DFT results

According to HSE06, Cd₆TiO₈ in Fm3̄m has a calculated smallest direct gap of 1.631 eV and a hole mass (harmonic mean over directions) of 0.852 m_e.
At the PBEsol+DMFT level, Hf₄Fe₂IrRh in P4/mmm shows a largest lasting moment of a d shell in the paramagnet of 0.865 μB, a largest instantaneous moment of a d shell of 1.844 μB and a mass enhancement of the quasiparticles of 1.873.
At the PBEsol+DMFT level, Mo₂InGaO₈ in Imm2 (applied [001]–[010] shear of +1.5%) shows a largest lasting moment of a d shell in the paramagnet of 1.373 μB and a largest instantaneous moment of a d shell of 1.962 μB.
According to PBEsol, YCuZnAl₂ in I4mm has a density of states within about 0.2 eV of the Fermi level of 0.398 states/eV per atom.
At the TASK level, Ga₄AlP₅ in I4̄m2 (P = 4.5 GPa) shows an onset of strong absorption (10 per μm) of 3.916 eV, a reflectance at 589 nm of 24.26 %, a refractive index at 589 nm of 2.941, an extinction coefficient at 589 nm of 0.000 and an extinction coefficient at 193 nm of 3.023.
At the r2SCAN+SOC level, TlCu3Se2 in C2/m (+3% biaxial strain in the (001) plane) shows an energy relative to the unstrained cell of 6.480 meV/atom and a mean in-plane stress, positive in tension of 1.668 GPa.
According to r2SCAN, MgZrSi₂O₇ in C2 has a hole mass (harmonic mean over directions) of 2.504 m_e.
According to PET-MAD-S 1.6 (machine-learned potential), GeSc₂S₂Te₂ in Imm2 (uniaxially strained by -0.75% along [010]) has a volume of 25 Å³ per atom.
At the PBEsol level, PbZn2STe2 in Imm2 (remark: doubtful) shows a mean electron mass of 0.27 electron masses.
According to HSE06, Cs₂BaPb₂Te₄ in C2/m has a volume of 45 Å³ per atom.
At the PBEsol level, CrPt6Cu in Fm-3m (at 6 GPa) (remark: doubtful) shows a density of states within about 0.2 eV of the Fermi level of 1.083 states/eV per atom.
At the r2SCAN level, MgHg₂Zn₃Te₆ in Pmm2 shows a volume of 32 Å³ per atom.
At the TASK level, SbS2 in C2/m (+3% biaxial strain in the (001) plane) shows a mean electron mass of 0.87 electron masses.
At the rVV10 level, C₁₄H₁₂O₈S₄ in P1̄ (P = 4.5 GPa) shows a calculated smallest direct gap of 0.821 eV.
At the PBEsol level, K₂TaNbO₆ in Cm (uniaxially strained by +1% along [001]) shows a volume of 13 Å³ per atom.
At the PET-MAD-S 1.6 (machine-learned potential) level, Zr₂SSe₃ in P1̄ (remark: doubtful: it includes the strain energy of another functional's geometry) shows an energy of formation of -1.6 eV per atom.
According to LDA, Mg2Pt4B in Cmmm (-1% biaxial strain in the (001) plane) has a density of states within about 0.2 eV of the Fermi level of 0.300 states/eV per atom.
At the r2SCAN level, WSi₂C₃ in P3m1 (P = 6 GPa) shows a lattice constant a of 3.063 Å, a lattice constant c of 16.03 Å, a density of 7.040 g/cm³, a mean distance to the nearest neighbour of 1.897 Å and a mean distance from the W site to its 4 nearest neighbours of 2.036 Å.
At the PET-OMat-S+D3(BJ) (machine-learned potential) level, 3R-copper indium oxide shows a volume of 14 Å³ per atom. In the lab, it shows a volume of 13.60 Å³/atom (diffraction).
At the BEEF-vdW level, tungsten(III) chloride in Pm3̄m shows a volume of 28 Å³ per atom.
According to HSE06+BSE, NaBa₄Ta₃O₁₂ in Im3̄m has a binding energy of the lowest direct exciton of 0.984 eV, an energy of the lowest bright exciton of 3.979 eV and a refractive index at 589 nm with excitons of 2.143.
According to r2SCAN, IrAl₈ in I4/mmm has a lattice constant a of 8.360 Å, a lattice constant c of 3.919 Å, a density of 4.947 g/cm³, a mean distance to the nearest neighbour of 2.708 Å, a shortest distance from Al to its first shell of neighbours of 2.685 Å and a longest distance from Al to its first shell of neighbours of 2.909 Å.
At the rVV10 level, CHN₅O₃ in Cc (uniaxially strained by -2.4% along [001]) shows an energy relative to the unstrained cell of 0.312 meV/atom and a uniaxial stress, positive in tension of -0.378 GPa.
According to PET-OMat-S (machine-learned potential), Ru₈Ni in I4/mmm has a bulk modulus of 277 GPa.